GGA-PBEsol predicts that AgHgAsTe3 [Cc] has a computed minimum direct band gap of 0.543 eV.

GGA-PBEsol gives zirconium silicate (ZrSiO4) [P-6m2] (in the GeSiO4 lattice) a computed minimum direct band gap of 5.092 eV.

GW (G0W0@PBE) predicts that aluminum chloride (AlCl3) [C2/m] (at 4 GPa) has a computed minimum direct band gap of 7.504 eV.

r2SCAN+D3(BJ) predicts that YScAl2O6 [P2_1/c] has a computed minimum direct band gap of 4.018 eV.

GGA-PBE predicts that titanium orthosilicate (TiSiO4) [I-4] has a computed minimum direct band gap of 4.131 eV.

Experiment gives unstrained Se (P3221) a smallest direct gap of 1.95 eV (at an unstated temperature). PBE+D3(BJ) gives selenium (Se) [P3_121] ([0001], [11-20] shear strain component = +3.6%) a computed minimum direct band gap of 0.438 eV.

GGA-PBEsol gives ScCu4In3O8 [C2/m] ((001)-plane biaxial strain: -1.6%) a computed minimum direct band gap of 0.782 eV.

r2SCAN+rVV10 gives SnSiO4 [I4_1md] ((001)-plane biaxial strain: -1.2%) a computed minimum direct band gap of 3.341 eV.